| Compound | Symmetry | System | Method | Remark | Result | experimental value |
|---|---|---|---|---|---|---|
| TiSi | Cmmm | +1.5% [001] uniaxial strain | MACE-MPA-0 (machine-learned potential) | - | lowest optical phonon at the zone centre (negative if imaginary) 149.1 cm⁻¹ | - |
| ordered TaPtAl$_{0.5}$In$_{0.5}$ | P$\bar{4}$m2 | - | DFT-PBEsol | - | elastic constant C33 266.9 GPa; elastic constant C44 90.09 GPa; Poisson's ratio (Hill average) 0.313; longitudinal speed of sound in a polycrystal 4.697 km/s; transverse speed of sound in a polycrystal 2.449 km/s; elastic Debye temperature 306.1 K | - |
| Ag2Al2STe3 | P1 | P1 order with 42% unlike pairs | DFT-PBEsol | - | volume 27.2 Å³ per atom | - |
| HfTe5 | Cmcm | -3% uniaxial strain along [100] | r2SCAN+D3(BJ) | doubtful | lattice constant b 14.78 Å; longest distance from Hf to its first shell of neighbours 2.966 Å | HfTe5 (Cmcm): a = 3.971, b = 14.499, c = 13.729 Å (295 K, powder diffraction, on the paper's own axes) |